ordered SnZn$_{0.5}$Cd$_{0.5}$Te$_{2}$ (P3m1, no. 156), +2% biaxial strain in the (0001) plane, other dimensions held | HSE06 hybrid DFT | calculated VBM–CBM gap: 0.6 eV
beta-TeO$_{2}$ | AK13 | calculated VBM–CBM gap: 3.1 eV; vs experimental value: optical gap = 3.7 eV (optical absorption)
CdSb2O6 (P-31m) | PBE0@PBE | calculated VBM–CBM gap: 4.0 eV; vs experimental value: optical gap = 3.48 eV (at an unstated temperature, from a diffuse-reflectance Tauc plot, on a powder)
NbS$_{2}$ (P$\bar{6}$m2, no. 187), at 4 GPa | DFT-LDA | calculated VBM–CBM gap: 0.0 eV; vs experimental value: NbS2 (phase not stated) at ambient pressure: band gap = 0 eV (a metal, no gap)
CdU (P4/mmm, no. 123) | HSE06 hybrid DFT (remark: doubtful: it relaxed to a cell whose proportions differ from the given one's by over 8%) | calculated VBM–CBM gap: 0.0 eV
ZnPdLa$_{2}$O$_{6}$ (R$\bar{3}$, no. 148) | ωB97X | calculated VBM–CBM gap: 8.0 eV
ZnGeH$_{6}$ (R$\bar{3}$, no. 148) | HSE06 hybrid DFT | calculated VBM–CBM gap: 0.0 eV
SiO2 (P1) | HSE06 hybrid DFT | calculated VBM–CBM gap: 7.6 eV; vs experimental value: SiO2 (amorphous, fused silica): band gap = 8.7 eV
LaCaSe$_{2}$ (P4/mmm, no. 123), +0.75% biaxial strain in the (001) plane | HSE06 hybrid DFT | calculated VBM–CBM gap: 0.0 eV
C5FeSe5 (C2/c) | HSE06 hybrid DFT | calculated VBM–CBM gap: 2.2 eV
Ni$_{2}$La$_{3}$S$_{6}$ (I4/mmm, no. 139), +2.4% biaxial strain in the (001) plane, other dimensions held | DFT (PBEsol) | calculated VBM–CBM gap: 0.0 eV
ReTa$_{2}$ (I4/mmm, no. 139) | DFT-LDA | calculated VBM–CBM gap: 0.0 eV
CS14 (R-3m), at 1 GPa | r²SCANh | calculated VBM–CBM gap: 3.3 eV
C7H8N4Te (P21), -3% biaxial strain in the (010) plane, other dimensions held | HSE06+D3 | calculated VBM–CBM gap: 2.4 eV
Cr$_{2}$CuIO$_{6}$ (R3, no. 146) | HISS | calculated VBM–CBM gap: 2.6 eV
MgBaNH (P6$_{3}$mc, no. 186) | DD-r²SCANH | calculated VBM–CBM gap: 3.2 eV